| Formula | Space group | Functional | Remark | Compression modulus [GPa] | measured |
|---|---|---|---|---|---|
| Zr2VPd3Si3 | #38 | PET-OMat-S (machine-learned potential) | - | 158 | - |
| fcc silver | - | DFT-r2SCAN | - | 105 | bulk modulus 104 GPa (single crystal, 300 K, ultrasonic pulse-echo) |
| ordered W0.5Mo0.5O2 | #65 | MACE-MPA-0 (machine-learned potential) | doubtful: it relaxed to a cell whose proportions differ from the given one's by over 8% | 205 | - |
| Hf2TiSiO8 | #119 | DFT-PBEsol | - | 217 | - |
| Pd2Ni2GeSi3 | #6 | SevenNet-l3i5 (machine-learned potential) | - | 150 | - |
| ScAl3C3 | #187 | DFT-PBEsol | - | 130 | - |
| PtAg | #123 | DFT-PBE | - | 157 | - |
| VCo2NiSi2 | #26 | SevenNet-0 (machine-learned potential) | - | 189 | - |
| 4H-tin disulfide | - | PBE+D3(BJ) | - | 35 | SnS2 (P-3m1): bulk modulus 27.9 GPa |
| Al6P5As | #156 | PET-MAD-S 1.6 (machine-learned potential) | - | 78 | - |
| HfMo2N3 | C2/m | PET-OMat-S (machine-learned potential) | - | 294 | - |
| SnSi3 | P-4m2 | DFT (LDA) | - | 78 | - |